rock-salt InP (#225), neutral antisite indium on the phosphorus sublattice, simulation box of 32 atoms
functional: DFT (r2SCAN)
density of states N(E) averaged over approximately EF ± 0.4 eV: 0.330 states/eV per atom

monoclinic ZrS2(010) surface (#14), 9.5 Å slab
functional: DFT (PBEsol)
calculated direct band gap: 1.039 eV

monoclinic ordered Ge0.1875Si0.8125 (#8), neutral hydrogen at an interstitial site, Ge-rich limit, 32-atom supercell
functional: DFT (PBE)
remark: doubtful: it includes the strain energy of another functional's geometry
formation enthalpy: 1.51 eV

orthorhombic Pd2Pt4Ge3(010) surface (#38), 11.6 Å slab
functional: DFT (PBE)
density of states N(E) averaged over approximately EF ± 0.2 eV: 0.311 states/eV per atom

tetragonal LaY7O8H8 (#99)
functional: MACE-MPA-0 (machine-learned potential)
formation energy from the elements: -2.38 eV per atom

orthorhombic MgZnSnO4 (#74)
functional: DFT (PBEsol)
volume per atom: 11.4 Å³/atom

tetragonal CrFeNiCu(110) surface (#99), 6.9 Å slab
functional: DFT (PBE)
remark: doubtful
work function Φ: 4.49 eV

Hg6Si2O7, zinc atom occupying a mercury lattice site (site 2 of 2) in a sheet, 8.33% Zn doping
functional: DFT (PBE)
conduction band minimum below the vacuum level: 3.75 eV

WMo3 (Immm), (010) surface, 4.4 Å film
functional: DFT (PBEsol)
work function Φ: 4.52 eV

monoclinic AlInGa4P4As2(010) surface (#8), 11.9 Å slab
functional: HSE06@PBE
calculated direct band gap: 2.065 eV

orthorhombic FeOCl (#59)
functional: DFT (r2SCAN)
remark: not the ground state
largest atomic spin magnetic moment: 3.810 Bohr magnetons

MgMnO3 ilmenite
functional: DFT (LDA)
largest atomic spin magnetic moment: 2.573 Bohr magnetons
experiment: ordered moment = 2.527 μB (for Mn, 3 K, powder neutron diffraction)